formula	space group	case	functional	remark	result	experimental value
Ca2H2Te	P-3m1	-	r2SCAN	-	formation energy -1.07 eV/atom	-
Nd2O2Se	P-3m1	-	r2SCAN	4f moments left out	magnetic moment 0.00 μB/atom	-
crystal of ZnTe grown at anion share 1 and a temperature of 1000 °C, with sodium doping of 10^17.5 per cm³	-	-	our DFT code (r2SCAN)	-	log10 of the holes per cm³ 19.47; acceptor level 0.0447 eV; log10 of the compensating charge per cm³ 15.59; supersaturation -0.376 eV	-
orthorhombic Sr2CuFeO5	Pmmm, No. 47	-	r2SCAN+U	-	largest atomic moment 3.59 μB; magnetisation 0.45 T; size of the spin polarisation at Fermi level 35 %; lead of parallel spins over the best other order 20 meV per magnetic atom	-
orthorhombic HgO	-	-	HSE06	-	computed least direct gap 2.86 eV	-
tetragonal La2RuIr	I4/mmm, No. 139	NM calculation	r2SCAN+rVV10	-	formation energy -0.30 eV/atom	-
orthorhombic HfZr2(111) surface	Cmcm, No. 63	-	r2SCAN	-	work function 3.35 eV	-
3C-SiC:OV⁰ [side: Ge, strain (%): (−1, −1, 0), ¹³C abundance: 0.7%, ²⁹Si abundance: 1%]	-	-	our DFT code (PBE, 216 sites) and PyCCE	-	nuclear memories per centre 0.189; Ramsey time T2* 3.87 µs; Hahn-echo time T2 3.36 ms	-
BN: monolayer hexagonal BN with 1 Al and 4 C added, and 1 B removed, structure bc7719	-	-	r2SCAN	-	energy from the start -1.00 eV	-
Ca(OH)2	P-3m1	-	r2SCAN+rVV10	-	formation energy -2.05 eV/atom	formation enthalpy -986.1 kJ/mol (298.15 K, assessed experimental reference value)
trigonal PbLa2F2	P-3m1, No. 164	-	r2SCAN	-	formation energy -2.62 eV/atom	-
Y2Co2I	R-3m	-	r2SCAN	-	density 5.93 g/cm³; energy above competing phases 14 meV/atom; cohesive energy 4.37 eV/atom; states at Fermi level 0.40 per eV per atom	-
orthorhombic Ac2RuIn(001) surface	Pmmn, No. 59	-	r2SCAN+rVV10	-	surface energy 0.63 J/m2	-
InP doped with cadmium to a concentration of 1.2×10¹⁵ cm⁻³ at a strain of +0.52%	-	-	effective-mass theory with HSE06 parameters and dopant level, in ionisation statistics	-	freeze-out temperature 77.1 K	-
monoclinic Li2SrCaN2	P2_1/m, No. 11	element: Li, temperature: 600, vacancies: 2	PET-MAD corrected by r2SCAN, by classical dynamics	-	log ionic conductivity of Li (or its upper limit) at 600 K with 2% of its sites empty 0.26 log₁₀ of S/cm; activation energy of Li's diffusion with 2% of its sites empty, in dynamics under a potential corrected by DFT 0.00 eV	-
triclinic Li3MgTaO5	P-1, No. 2	-	r2SCAN	-	formation energy -2.74 eV/atom	-
orthorhombic BaPaRhIr	Pmmn, No. 59	compare: elements	LDA	-	volume in LDA 23.76 Å³ per atom; formation energy in LDA -0.572 eV per atom	-
ZnAs2	C2221	-	r2SCAN+rVV10	-	formation energy -0.15 eV/atom	ZnAs2 (P21/c): formation enthalpy -0.144 eV/atom (single crystal, 298.15 K)
cubic MgIrGa3	Pm-3m, No. 221	point defect H(i)	r2SCAN	-	binding energy of one added H atom 0.13 eV; volume that one added H atom takes up 15.6 Å³; change of the cell's net moment with one H atom added 0.00 μB	-
Li5AlO4	Ccc2	element: Li, temperature: 600, vacancies: 2	PET-MAD corrected by r2SCAN, by classical dynamics	an upper limit	log10 of Li's tracer diffusion coefficient (or its upper limit) at 600 K with 2% of its sites empty, in dynamics under a potential corrected by DFT -6.61 cm²/s; log ionic conductivity of Li (or its upper limit) at 600 K with 2% of its sites empty -1.09 log₁₀ of S/cm	-
trigonal Cs2HfF6	P-3m1, No. 164	-	HSE06	-	computed band gap 9.68 eV	-
Ge(111) surface with 2/3 ML CF3 and 1/3 ML As at a strain of +3%	-	-	HSE06	-	ionisation potential 6.09 eV	-
Pt2GeSb	Pmmn	-	r2SCAN	-	magnetic moment 0.00 μB/atom	-
rhombohedral Ti6CN6	R-3, No. 148	-	r2SCAN	-	magnetic moment 0.00 μB/atom	-
orthorhombic TlBiMoO6	Fmm2, No. 42	-	r2SCAN+U	-	magnetic moment 0.00 μB/atom	-
AcRhSb	Pnma	-	r2SCAN	-	density 9.90 g/cm³; energy above competing phases 50 meV/atom; cohesive energy 4.82 eV/atom; states at Fermi level 0.85 per eV per atom	-
GaAs–17% AlAs solid solution with 10^19.75 cm⁻³ Be doping, grown at 900 °C (anion share 0.6)	-	-	VASP (PBEsol with hybrid band edges)	-	log10 of the solubility per cm³ 20.28; supersaturation -0.166 eV	-
Li–O defect in a layer of Al5Ga12In19N36 of thickness 10 nm	-	-	VASP (PBE+U)	-	level above the valence edge 0.7883 eV; log10 of the SRH lifetime -9.07 s; log10 of the internal quantum efficiency at 10 A/cm² -2.03 %	-
VCr3B4	Cm	-	r2SCAN	-	formation energy -0.54 eV/atom	-
aluminum-doped 4H-SiC with a doping concentration of 10^17.8 cm⁻³, annealed at 1200 °C after growth at 1600 °C, an anion share of 1 and a hydrogen pressure of 10^−1 bar	-	-	our DFT code (r2SCAN)	hydrogen from H2 or its compound with the anion, whichever gives it the lower chemical potential; an upper limit	log10 of the compensating charge per cm³ 12	-
hexagonal LiPt3P	P-62m, No. 189	-	r2SCAN	-	density 13.32 g/cm³; energy above competing phases 36 meV/atom; cohesive energy 4.98 eV/atom; states at Fermi level 0.31 per eV per atom	-
tetragonal LuCr2Si2	I4/mmm, No. 139	-	r2SCAN	-	density 6.85 g/cm³; energy above competing phases -67 meV/atom; cohesive energy 4.65 eV/atom; states at Fermi level 0.43 per eV per atom	-